* Hf2InC MAX phase: SevenNet-0 (machine-learned potential) (remark: without LO-TO splitting) ω_max(Γ) 481 cm-1
* orthorhombic WTaNbMo3 [Cmm2]: vdW-DF3-opt2 average volume per atom 16.3 Å^3/atom
* AgCu6Si [P-6m2]: GGA-PBEsol softest optical mode frequency at q = 0 (negative if unstable) 80.88 cm-1, ρph(300 K) in the ab plane 9.530 μΩ-cm, e-ph resistivity at 300 K (I ∥ c) 5.287 μΩ-cm, electron-phonon coupling strength λ 0.250, average distance an electron travels between collisions at 300 K 16.17 nm
* low cristobalite (SiO2), under biaxial strain of +2% in the (110) plane, other dimensions fixed: GGA-PBEsol E_strain 1.507 meV/atom, average in-plane stress (tensile positive) 0.801 GPa
* FrKBr2 [R-3m]: PET-MAD-S 1.6 (machine-learned potential) softest optical mode frequency at q = 0 (negative if unstable) 31.80 cm-1
* tetragonal LiAgGa2S4 [I-42m]: HISS average volume per atom 20.4 Å^3/atom
* rhombohedral SrRuZnH6 [R3m]: r²SCAN softest optical mode frequency at q = 0 (negative if unstable) 67.48 cm-1
* tetragonal Zr2PdSb3 [P-4m2]: PET-MAD-S 1.6 (machine-learned potential) average volume per atom 22.6 Å^3/atom
* tetragonal CoAlGe [P4/nmm], under biaxial strain of +2% in the (110) plane, other dimensions fixed: HSE density of states N(E) averaged over approximately EF ± 0.2 eV 0.261 states/eV per atom, spin polarization near the Fermi level -1.34 %, maximum local spin moment 0.998 Bohr magnetons, E_strain 10.59 meV/atom, average in-plane stress (tensile positive) 5.824 GPa
* Cd5SeTe4 [R3m], -2% biaxial strain in the (0001) plane: HSE (0001) out-of-plane strain 1.596 %
* trigonal Hf2Ta3VC6 [P3m1]: SG4 enthalpy of formation -0.77 eV/atom
* tetragonal Rb2Ca2PAs [P4mm]: GGA-PBEsol enthalpy of formation -0.82 eV/atom
* In2AlN3 [P63mc]: r²SCAN softest optical mode frequency at q = 0 (negative if unstable) 53.83 cm-1, direction-averaged lattice contribution to the thermal conductivity at 300 K 54.56 W m⁻¹ K⁻¹, lattice thermal conductivity perpendicular to the c axis at 300 K 62.37 W m⁻¹ K⁻¹, lattice thermal conductivity parallel to c (300 K) 38.96 W m⁻¹ K⁻¹, isotropic average of the lattice thermal conductivity tensor at 300 K in the absence of isotopic disorder 54.97 W m⁻¹ K⁻¹
* ScIn2AlN4 [Cmmm]: GGA-PBEsol theoretical bandgap 1.07 eV
* trigonal InSb2 [P-3m1]: OFR2 average volume per atom 28.1 Å^3/atom
* TiPtZn [P4mm]: r²SCAN theoretical bandgap 0.00 eV
* trigonal LaInGe [P3m1]: PET-OMAD-S (machine-learned potential) elastic stiffness coefficient c44 37.63 GPa, Poisson's ratio from the Hill-averaged bulk and shear moduli 0.339, aggregate compressional wave velocity VP 3.267 km s⁻¹, transverse acoustic velocity vT in polycrystalline form 1.612 km s⁻¹, elastic Debye temperature θD 180.7 K
* cubic CuSnBi [F-43m], 3 GPa: r²SCAN average volume per atom 23.3 Å^3/atom
* tetragonal OsO4 [I-42m], 6 GPa: optB88-vdW softest optical mode frequency at q = 0 (negative if unstable) 185.0 cm-1
* hexagonal Ti4CuC2Sb [P-6m2]: PET-OMat-S (machine-learned potential) (remark: doubtful: the cell is unstable against strain in DFT) bulk modulus 132 GPa
* cubic NbO2 [Pa-3]: r²SCAN density of states N(E) averaged over approximately EF ± 0.4 eV 0.800 states/eV per atom, highest phonon frequency at q = 0 for the cell used in the calculation 543.6 cm-1
* α-PbO2-type GeO2 [Pbcn], (001) in-plane biaxial strain of -1.5%: HSE theoretical minimum vertical band gap 4.251 eV [experiment: unstrained GeO2 (rutile, P42/mnm): band gap = 4.68 eV (10 K, optical absorption)]
* CaBiTe3 [C2/m]: HSE (remark: doubtful: it relaxed to a cell whose proportions differ from the given one's by over 8%) theoretical bandgap 0.94 eV
* IrRhZnGa [F-43m], -1.5% biaxial strain in the (110) plane: GGA-PBEsol density of states N(E) averaged over approximately EF ± 0.2 eV 0.243 states/eV per atom, average electron speed at the Fermi level 9.096 10⁵ m/s, E_strain 8.010 meV/atom, average in-plane stress (tensile positive) -6.663 GPa
* cubic LiRhNiIn [F-43m]: RPA@r2SCAN enthalpy of formation -0.25 eV/atom
* monoclinic Pb2Cd2S3Te [Cm]: HSE theoretical minimum vertical band gap 1.720 eV
* rhombohedral HgGeF6 [R-3]: HSE (remark: without LO-TO splitting) ω_max(Γ) 644 cm-1
* tetragonal Hf2Au3Ag [P4mm]: r²SCAN direction-averaged Drude plasma frequency 2.647 eV, free-carrier plasma energy in the ab plane 2.824 eV, intraband plasma energy for polarisation parallel to the c axis 2.253 eV, ρ0λ averaged over transport directions 26.84 10⁻¹⁶ Ω m², ρλ figure of merit for basal-plane transport 22.85 10⁻¹⁶ Ω m², ρ0 × λ (∥ c) 41.27 10⁻¹⁶ Ω m²
* monoclinic Si [P21/m]: r²SCAN min. Si–1NN distance 2.281 angstrom, longest center-to-vertex distance in the Si coordination polyhedron 2.394 angstrom
* trigonal Co2Zn2Ge [P-3m1]: HISS theoretical bandgap 0.00 eV
* trigonal PbHgBe2Te4 [P3m1]: PET-MAD-S 1.6 (machine-learned potential) elastic stiffness coefficient c11 56.66 GPa, elastic stiffness coefficient c12 21.26 GPa, elastic stiffness coefficient c13 27.53 GPa, elastic stiffness coefficient c33 81.32 GPa, elastic stiffness coefficient c44 -11.30 GPa
* Hf2TiSnC4 [P3m1]: mBJ CBM effective mass 0.65 m0